{"compound": "tetragonal LiVPd2", "space_group": "#123", "method": "PET-OMAD-S (machine-learned potential)", "B0 [GPa]": 99}
{"compound": "In2Al3P2Sb3", "space_group": "R3m", "method": "AM05", "atomic volume [Å^3/atom]": 27.8}
{"compound": "rhombohedral CaMgPH", "space_group": "#166", "method": "r2SCAN meta-GGA", "directional harmonic mean hole mass ⟨1/mh*⟩⁻¹ [m_0]": 0.429}
{"compound": "rhombohedral Na2SiSeO6", "space_group": "#146", "method": "r²SCAN+D4", "remark": "without LO-TO splitting", "top zone-centre optical mode [1/cm]": 782}
{"compound": "rhombohedral cadmium carbodiimide", "space_group": "#166", "system": "-1.5% biaxial strain in the (11-20) plane", "method": "r2SCAN meta-GGA", "elastic strain energy [meV/atom]": 3.806, "mean in-plane stress (negative in compression) [GPa]": -2.887}
{"compound": "tetragonal ordered Sc0.2In0.8N", "space_group": "#87", "method": "HSE06 hybrid DFT", "remark": "without LO-TO splitting", "top zone-centre optical mode [1/cm]": 531}
{"compound": "orthorhombic CaMgAu2Zn", "space_group": "#22", "method": "BEEF-vdW", "mean density of states in a window of roughly ±0.4 eV centred on EF [states/eV per atom]": 0.435}
{"compound": "chalcopyrite silver gallium disulfide", "space_group": "#122", "method": "r2SCAN meta-GGA", "atomic volume [Å^3/atom]": 21.5, "experimental value": "volume 21.15 Å³/atom (diffraction)"}
{"compound": "trigonal ordered Ga0.75Al0.25As0.5Sb0.5", "space_group": "#156", "system": "-2% biaxial strain in the (11-20) plane", "method": "r2SCAN meta-GGA", "remark": "without LO-TO splitting", "top zone-centre optical mode [1/cm]": 368}
{"compound": "orthorhombic RuPtO4", "space_group": "#65", "system": "at 6 GPa", "method": "WC", "mean density of states in a window of roughly ±0.2 eV centred on EF [states/eV per atom]": 0.611}
{"compound": "tetragonal BaCa2Ag", "space_group": "#123", "method": "HSE06 hybrid DFT", "B0 [GPa]": 17}
{"compound": "L12 PtPd3", "space_group": "Pm-3m", "method": "SCAN", "theoretical Eg [eV]": 0.00}